Computed values

PBE predicts that Ti2CaBaO6 in P4mm, #99 (on the lattice of BaSrTi2O6) has a lowest zone-center optical phonon frequency (negative if imaginary) of -103.8 cm-1, a ⟨ε∞⟩ of 5.801, a direction-averaged n(0) of 2.409 and an extraordinary minus ordinary refractive index of -0.158.
PBE gives Sn2Hg3Fe2 in Pnma, #62 an average volume per atom of 22.9 A^3/atom.
HSE06@PBE predicts that Zr2AlKO6 in P4/mmm, #123 has a computed band-gap energy of 1.29 eV.
r2SCAN gives Ti2SrPbO6 in P4/mmm, #123 (at 5 GPa) a computed direct band gap of 1.935 eV.
r2SCAN predicts that ReWV2Zr2 in C2/m, #12 (+1.5% shear strain between [010] and [100]) has a mean density of states in a window of roughly ±0.2 eV centred on EF of 0.754 states/eV per atom.
MS2 gives B8 MgTe an arithmetic mean of the Voigt and Reuss shear moduli of 23.12 GPa, a Young's modulus (Voigt–Reuss–Hill average) of 60.37 GPa and an energy relative to wurtzite of 39.55 meV atom⁻¹.
HSE06 predicts that Ti3HfO8 in P-4m2, #115 has a computed direct band gap of 3.616 eV.
r2SCAN gives ReMoS4 in P-6m2, #187 (remark: doubtful: it includes the strain energy of another functional's geometry) a ΔHf of -0.63 eV atom⁻¹.
MACE-MPA-0 (machine-learned potential) predicts that WNb2Mo3Co7 in R3m (+0.75% biaxial strain in the (11-20) plane) has an E_strain of 1.706 meV atom⁻¹ and an average in-plane stress (tensile positive) of 2.745 GPa.
PBEsol predicts that In4P3As in Cm, #8 (+1% biaxial strain in the (001) plane) has an average volume per atom of 26.3 A^3/atom.
SevenNet-0 (machine-learned potential) predicts that K5AuCO in R3m has a lowest zone-center optical phonon frequency (negative if imaginary) of 18.20 cm-1.
PET-OMat-S (machine-learned potential) predicts that C15 TaV2 in Fd-3m has an average volume per atom of 15.1 A^3/atom. Measurements on it find a volume of 15.29 Å³/atom (diffraction).
SevenNet-l3i5 (machine-learned potential) predicts that RuOS in Pmn21, #31 (+1.6% biaxial strain in the (001) plane) has an average volume per atom of 13.3 A^3/atom.
PBE gives Ca2HfRuO6 in C2/m a mass density of 6.104 g cm⁻³, an average nearest-neighbor distance ⟨dNN⟩ of 2.081 Å, an a-axis length of 9.598 Å, a b of 5.629 Å, a lattice constant c of 5.606 Å and a β angle of the conventional unit cell of 125.0 °.
MACE-MPA-0 (machine-learned potential) gives NbTaSe5 in Pm, #6 an average volume per atom of 28.3 A^3/atom.
GFN1-xTB (tight binding) gives WS2 in P63/mmc, #194 (+0.5% biaxial strain in the (0001) plane) an average volume per atom of 17.2 A^3/atom. When unstrained WS2 (P63/mmc) is measured, the volume is 17.68 Å³/atom (diffraction).
PBEsol gives Cu4Ni in R-3m, #166 (+2.4% uniaxial strain along [0001]) a mean density of states in a window of roughly ±0.2 eV centred on EF of 0.475 states/eV per atom and an E_strain of 4.370 meV atom⁻¹.
PBE gives Mo7WN8 in P-6m2, #187 (+1.6% biaxial strain in the (0001) plane, other dimensions held) a mean density of states in a window of roughly ±0.4 eV centred on EF of 0.431 states/eV per atom, an E_strain of 11.81 meV atom⁻¹ and an average in-plane stress (tensile positive) of 11.96 GPa.
LAK gives W7Nb in P-4m2 (-0.8% uniaxial strain along [100]) an E_strain of 1.700 meV atom⁻¹ and a σ (uniaxial, tension positive) of -3.987 GPa.
PBE gives SnIn3Cu4 in Pmm2, #25 (+2% uniaxial strain along [100], other dimensions held) a mean density of states in a window of roughly ±0.2 eV centred on EF of 0.347 states/eV per atom, an E_strain of 1.692 meV atom⁻¹ and a σ (uniaxial, tension positive) of 1.513 GPa.
PET-OMat-S (machine-learned potential) gives RuFeCr2N in P4/mmm, #123 (+1% biaxial strain in the (110) plane) an average volume per atom of 10.9 A^3/atom.
PBE+D3(BJ) predicts that MoTiSe2Te2 in Pm, #6 has a ΔHf of -0.56 eV atom⁻¹.
RPBE predicts that Al3PAs2 in P3m1 has a S-wave velocity of the polycrystalline material of 3.649 km/s and a Debye temperature (elastic) of 423.1 K.
PET-OMat-S (machine-learned potential) gives H4NBr in P-43m an average volume per atom of 11.1 A^3/atom. As measured, it has a volume of 10.67 Å³/atom (diffraction).
revPBE gives RuFeCoSi in F-43m a computed band-gap energy of 0.00 eV.
PBEsol predicts that MoW in Cmme, #67 (at 6 GPa) has a lowest zone-center optical phonon frequency (negative if imaginary) of 107.6 cm-1.
PET-OMat-S (machine-learned potential) gives NiFe7 in P-6m2, #187 (-3% uniaxial strain along [0001]) an average volume per atom of 10.2 A^3/atom.
PW91 gives Pb4S3Se in R-3m, #166 (at 3 GPa) a computed direct band gap of 0.402 eV.
PET-OMat-S (machine-learned potential) gives In8P7Sb in Cm, #8 a ΔHf of -0.19 eV atom⁻¹.
LDA predicts that LiCaTl2 in F-43m has a computed band-gap energy of 0.00 eV.
mBJ predicts that AlBiO3 in R3m, #160 has a computed direct band gap of 4.017 eV.
MS2 gives Al3NPSb in Cm, #8 a computed band-gap energy of 0.00 eV.